First-principles data

formula	symmetry	system	experiment	theory	remark	net magnetization [μ_B/atom]
CoNiAg4	P4/mmm	-	-	TM	-	0.33
CoPdNi4	P3m1	-	-	WC	-	0.76
FeCo5	P-62m	-	-	PBEsol+SOC	-	1.69
NiSbO2	C2221	-	-	DFT (LDA)	-	0.25
Cr2IrAu5	I4/mmm	-	-	WC	-	0.99
PrAlSe2	Pm	in the unit cell of PrGaSe2	-	DFT-r2SCAN	-	0.52
ErInCu4	F-43m	-	-	PBEsol+SOC	-	0.42
γ′-Ni3Al	Pm-3m	+1.6% biaxial strain in the (001) plane, other dimensions held	unstrained Ni3Al (Pm-3m): net moment = 0.0563 μB/atom (at a low temperature)	DFT-r2SCAN	-	0.23
PtNi	R-3m	-	Ni0.5Pt0.5 (alloy, Fm-3m): saturation moment per atom = 0.22 μB (average moment per atom)	PBEsol+SOC	-	0.49
Rb2MnI4	I4/mmm	-	-	HISS	-	0.00
HfNiZn2	F-43m	in the unit cell of HfPdZn2	-	DFT-r2SCAN	-	0.00
Sn2MnO4	P42/mbc	-	-	DFT-r2SCAN	not the ground state	0.43
Mn2Ge	P63/mmc	[0001], [11-20] shear strain component = +1.5%	-	DFT-PBEsol	-	1.35
IrCo7	Fm-3m	in the unit cell of IrRh7	-	optB86b-vdW	-	1.68
NaFe2BiO6	R3	-	-	DFT-HSE06	-	0.80
Ag2NiGeS4	I-4	-	-	DFT-r2SCAN	-	0.25
MnCo2AuN	P4/mmm	on the lattice of MnCo2CuN	-	DFT-HSE06	-	1.48
Fe8B3C	P422	-	-	DFT-r2SCAN	-	1.53
Li3CoO4	Cmmm	-	-	DFT (LDA)	not the ground state	0.24
Cs2MoOF5	I4mm	-3.6% biaxial strain in the (001) plane	-	r2SCAN+SOC	-	0.11
CuAgCoBr4	I-4	-	-	PBEsol+SOC	-	0.43
Zr2VAl3	R-3m	-	-	HSE12s	-	0.31
HfZr2VN4	Pmmm	-	-	DFT-PBEsol	-	0.13
TiNbO4	I-4m2	-	-	DFT-PBEsol	-	0.10